Simulation summary

compound, symmetry, case, experiment, functional, remark, cell volume per atom [Å³ per atom]
BaLa2ZnTe5, I4/mcm, -, -, PBEsol, -, 31.8
In4AlSb5, I-4m2, -, -, PBEsol+D3(BJ), -, 32.8
SnH, R-3m, -, -, HSE06+D3, doubtful: it relaxed to a cell whose proportions differ from the given one's by over 8%, 20.9
Cu3Au-type Ir3V, -, -, volume = 13.85 Å³/atom (diffraction), OFR2, -, 13.7
CdGePBi, I212121, -, -, r2SCAN+D3(BJ), -, 27.4
AuIn4As5, Imm2, -, -, r2SCAN, -, 27.6
ordered Zr3Se0.5S1.5, Amm2, -, -, rVV10, -, 20.6
stannite AZTS, -, under biaxial strain of -1% in the (110) plane, -, PBEsol, -, 22.0
GaAsSiSe, P3m1, -, -, rev-vdW-DF2, -, 24.0
YLaLiC3O9F, P3m1, -, -, r2SCAN, -, 11.1
ZnHgCa2S4, R3m, -, -, PBEsol, -, 25.9
RuPSe, P21/c, -, -, BLYP, -, 18.1
SnZrBa2O6, Fm-3m, external pressure of 4.5 GPa, -, r2SCAN, -, 14.1
AlGa6AsSb6, Imm2, uniaxially strained by +1% along [100], -, PET-OMAD-S (machine-learned potential), -, 27.8
TaZrAg, Cmme, -, -, EAM (force field), doubtful: it relaxed to a cell whose proportions differ from the given one's by over 8%, 19.6
Rh4TiMg3, R-3m, -, -, PBEsol, -, 14.5
Zn4STe3, P3m1, -, -, PBEsol+D3(BJ), -, 24.7
AlBNP, Pmc21, under biaxial strain of -1.5% in the (100) plane, -, r2SCAN, -, 11.3
GeSb2S4, R-3m, under biaxial strain of -3% in the (0001) plane, -, r2SCAN+rVV10, -, 22.2
BaRaPdO3, C2/c, -, -, PBEsol, -, 17.6
ordered Cd0.25Hg0.75Te, R3m, external pressure of 1.5 GPa, -, HISS, -, 33.5
B11 AgTi, -, uniaxially strained by +2.4% along [110], unstrained AgTi (P4/mmm): volume = 17.17 Å³/atom (diffraction), r2SCAN, -, 17.2
NiCoIn2Sb2, R3m, -, -, HSE06, -, 19.4
Sr2ZnAsBi, Cmc21, -, -, r2SCAN, -, 31.1